Formula, Symmetry, Case, Functional, Remark, Result, measured
monoclinic BiSbTe3, "P21/m, no. 11", "two-dimensional structure, N = 2 layers", PBE+D3(BJ), doubtful, cleavage energy 0.37 J m-2, -
orthorhombic FeS2, -, -, PET-OMat-S (machine-learned potential), -, cell volume per atom 13.6 A^3/atom, volume 13.61 Å³/atom (diffraction)
Pb2ZrNbO6, P4/m, -, revTPSS, -, theoretical energy band gap 0.00 eV, -
orthorhombic LaYO2I2, "Imma, no. 74", -, vdW-DF-cx, -, "E_mix (ref. LaOI and YOI, both P4/nmm) 14.95 meV per atom", -
wurtzite AlP(10-10) slab, "P63mc, no. 186", film thickness 13.4 Å, GGA-PBE, -, conduction band minimum below the vacuum level 3.93 eV, -
monoclinic Ge4SSeTe2, "Pm, no. 6", "two-dimensional structure, 1L nanosheet", PET-OMat-S (machine-learned potential), doubtful: it includes the strain energy of another functional's geometry, heat of formation -0.13 eV/atom, -
Hf3ZrAu6In6, I-42m, -, PET-MAD-S 1.6 (machine-learned potential), -, cell volume per atom 19.7 A^3/atom, -
orthorhombic Al4P3As, "Amm2, no. 38", "neutral antisite aluminum on the arsenic sublattice, 32-atom simulation cell", LDA, "doubtful: the moment doesn't fit the electron count, so bands are partly filled on this k-mesh", net magnetic moment of the simulation cell (spin only) 1.333 μ_B; maximum site-projected spin moment 0.398 μ_B, -